Computed values

HSE06 hybrid DFT run on orthorhombic Ga2AlAs3 (Cmc2_1) finished: calculated energy band gap = 1.74 eV
rSCAN run on cubic HfNiRhIn (F-43m) finished: calculated energy band gap = 0.00 eV
DFT (PBEsol) run on ZrAuAl (P63mc), on the lattice of ZrAuGa finished: resistivity ρ at 300 K = 40.9 μΩ cm
HSE06 hybrid DFT run on hexagonal ferrous sulfide (P6_3/mmc) finished: atomic volume = 13.1 Å³/atom; vs measured: FeS (P-62c): volume = 15.11 Å³/atom (diffraction)
rVV10 run on Pb2MnI6 (P-31m) finished: atomic volume = 40.2 Å³/atom
r2SCAN+rVV10 run on tetragonal RbMgBi (P4/nmm) finished: atomic volume = 35.4 Å³/atom
GLLB-SC run on trigonal CaSr2As2 (P-3m1) finished: calculated smallest valence-to-conduction band gap at the same k-point = 1.795 eV
HSEsol run on Ta3Mo (P4/mmm) finished: calculated energy band gap = 0.00 eV